Calculated properties

r²SCAN run on Ni32B23P (Pm), no spin finished: theoretical bandgap = 0.00 eV
r²SCAN run on TaIr8As23 (Pm) finished: theoretical bandgap = 0.60 eV
HSE06 run on O10 Sn1 Ti4 (P1̄, triclinic) finished: theoretical bandgap = 3.45 eV
HSE06 run on As2 Sn2 Te5 (P3̄m1, trigonal) (remark: without spin-orbit coupling) finished: theoretical bandgap = 0.24 eV
r²SCAN run on Al1 B6 Zr2 (P6/mmm, hexagonal) finished: theoretical bandgap = 0.00 eV
HSE06 run on Bi1 Ca2 Cr1 O6 (Cmc2₁, orthorhombic) finished: theoretical bandgap = 2.47 eV
r²SCAN run on Cs4BaCl6 (R-3c) finished: theoretical bandgap = 5.62 eV
r²SCAN run on Nb16O (P4/mmm), no spin finished: theoretical bandgap = 0.00 eV
HSE06 run on La24 Mg1 O48 Ti7 (Cm, monoclinic) finished: theoretical bandgap = 1.30 eV
HSE06 run on arsenopyrite-type rhodium diphosphide finished: theoretical bandgap = 0.82 eV [experiment: optical gap 1.0 eV (300 K, direct, approximate)]
r²SCAN run on Cs1 O2 Sc1 (Fd3̄m, cubic) finished: theoretical bandgap = 3.69 eV
r2SCAN+rVV10 run on Y3TaO7 (C2221) finished: theoretical bandgap = 4.07 eV
r²SCAN run on MnAl5 (R-3c) finished: theoretical bandgap = 0.00 eV
HSE06 run on Mg5 S1 Se4 (R3̄m, rhombohedral) finished: theoretical bandgap = 2.74 eV
HSE06 run on tin monotelluride (Pnma, orthorhombic) finished: theoretical bandgap = 0.27 eV [experiment: SnTe (Fm-3m): band gap 0.18 eV]
r2SCANh run on Cu5 Li1 S42 Si6 Y18 (R3, rhombohedral) finished: theoretical bandgap = 2.78 eV
HSE06 run on KCaCl3 (Cmcm) finished: theoretical bandgap = 6.84 eV
G0W0 with spin-orbit coupling run on anti-Ruddlesden-Popper Ca₄Sb₂O finished: theoretical bandgap = 1.95 eV
HSE06 run on TaSi15B8P8 (C2) finished: theoretical bandgap = 0.55 eV
r2SCANh run on Al1 Bi15 O48 Sc16 (R3, rhombohedral) finished: theoretical bandgap = 4.25 eV
HSE06 run on pyrochlore Ho₂Pt₂O₇ (remark: 4f levels left out) finished: theoretical bandgap = 3.17 eV
HSE06 run on Cd1 Mo3 O12 Th1 (P6₃/m, hexagonal) finished: theoretical bandgap = 5.21 eV
HSE06 run on Cu1 In1 S4 Sn1 (Imma, orthorhombic) finished: theoretical bandgap = 1.32 eV [experiment: Cu1 In1 S4 Sn1 (alloy, Fd-3m): band gap 1.52 eV (UV-vis-NIR spectroscopy)]
r²SCAN run on Ag1 Cu4 La1 (Cmmm, orthorhombic) finished: theoretical bandgap = 0.00 eV
HSE06+D3 run on gallium(II) telluride (R3m, rhombohedral) finished: theoretical bandgap = 0.63 eV [experiment: GaTe (layered, C2/m): band gap 1.66 eV (300 K)]
r2SCAN+rVV10 run on Co1 Hg11 Mg4 S16 (I4̄2m, tetragonal) finished: theoretical bandgap = 0.83 eV
HSE06 run on Cd4TeSeS2 (I-4) finished: theoretical bandgap = 1.68 eV
GW (G0W0 from r2SCAN) run on Be1 Na2 O4 Si1 (P2₁/c, monoclinic), start: r²SCAN finished: theoretical bandgap = 8.37 eV
HSE06 run on Ba5 Mo4 O18 Pb1 (C2, monoclinic) finished: theoretical bandgap = 4.17 eV
HSE06 run on Br3 Cs1 In2 (Cmcm, orthorhombic) finished: theoretical bandgap = 2.43 eV
HSE06 run on Sn3Te4 (R-3m) finished: theoretical bandgap = 0.00 eV
r²SCAN run on Au8 In3 Sn1 (Cm, monoclinic) finished: theoretical bandgap = 0.00 eV